r2SCAN+rVV10 run on hexagonal Sr2Mg12Pd7 in P-6 finished: net magnetic moment μ = 0.00 μ_B/atom
PBEsol run on cubic DyTl in Pm-3m, compare: structure (remark: 4f levels left out) finished: V_0 (PBEsol) = 25.83 Å^3/atom, energy of formation ΔE_f (GGA-PBEsol) = -0.423 eV/atom; vs measured: volume = 26.22 Å³/atom (diffraction)
r2SCAN+rVV10 run on orthorhombic GeSb3S6 in Cmc21, (110) slab finished: specific surface energy = 0.26 J/m²
HSE06 run on Na2ZnV2O7 in P-421m finished: calculated smallest direct gap = 4.90 eV
HSE06 run on LuAlO3 in Pnma finished: calculated band gap E_g = 7.72 eV
r2SCAN+rVV10 run on monoclinic UCo3Si2 in C2/m finished: density ρ = 9.72 g cm⁻³, E_hull (compound itself excluded from the hull) = 56 meV atom⁻¹, cohesive energy E_c = 5.55 eV/atom, DOS at E_F = 0.51 per eV per atom
r2SCAN run on tetragonal Ti4TaN4 in I4/m, (001) slab (remark: on (001), with the saddle 0.05 eV below the gas) finished: r2SCAN H2O(g) dissociative chemisorption barrier = 0.00 eV
HSE06 run on monoclinic SrB2S4 in P21/c finished: calculated smallest direct gap = 3.79 eV, calculated band gap in the presence of spin-orbit coupling = 3.79 eV
r2SCAN+rVV10 run on Cu2MgGeSe4 in I-4 finished: formation energy from the elements = -0.56 eV/atom
HSE06 run on triclinic Pb7Ni8GeI8O48 in P1 finished: density ρ = 6.39 g cm⁻³, E_hull (compound itself excluded from the hull) = 65 meV atom⁻¹
r2SCAN run on monoclinic V8NH2 in C2/m, (001) slab finished: specific surface energy = 2.47 J/m²
DD-RSH-CAM with spin-orbit coupling run on monoclinic Ag2HgGeSe2S2 in Pc finished: calculated E_g^dir − E_g (DD-RSH-CAM) = 0.00 eV
r2SCAN run on hexagonal barium silicide in P6/mmm finished: contribution of {0001} to the surface area of the equilibrium crystal shape (ECS) = 0.0 %
r2SCAN run on orthorhombic Y3Cu4Si4 in Immm, (011) slab finished: specific surface energy = 1.56 J/m²
r2SCAN+rVV10 run on tetragonal Li2SrBi2 in P4/nmm finished: volume = 26.6 Å^3/atom
an optimally tuned hybrid with spin-orbit coupling run on beta-NaFeO2-type lithium selenogallate finished: calculated band gap E_g = 3.88 eV; vs measured: band gap = 3.13 eV (295 K, optical transmittance)
DD-RSH-CAM with spin-orbit coupling run on monoclinic cadmium metagermanate in C2/c finished: calculated E_g^dir − E_g (DD-RSH-CAM) = 0.19 eV
r2SCAN run on tetragonal AgZn2GaSe4 in I-42m finished: formation energy from the elements = -0.69 eV/atom
the study of a defect (r2SCAN, against HSE06's band edges) run on tetragonal bismuth oxytelluride in I4/mmm, substitutional arsenic on the tellurium site (As_Te) finished: E_form (mid-gap Fermi level, growth conditions favoring the defect) = 1.51 eV
r2SCAN run on orthorhombic HfTa2B4 in Immm finished: formation energy from the elements = -0.95 eV/atom
r2SCAN run on petedunnite (CaZnSi2O6), neutral zinc vacancy (V_Zn) finished: net magnetic moment of the vacancy supercell relative to the pristine supercell = 1.99 μ_B
HSE06 run on tetragonal ordered Hg0.5Zn0.5SiAs2 in I-4 finished: calculated band gap E_g = 1.43 eV
r2SCAN+rVV10 run on monoclinic BiRuTe in P21/c finished: net magnetic moment μ = 0.00 μ_B/atom
the study of doping limits (r2SCAN, against HSE06's band edges) run on monoclinic Hg3SeS2 in Cc finished: upper limit of the Fermi level under n-type doping, measured down from the CBM = -1.133 eV, p-type pinning energy relative to the VBM = 0.12 eV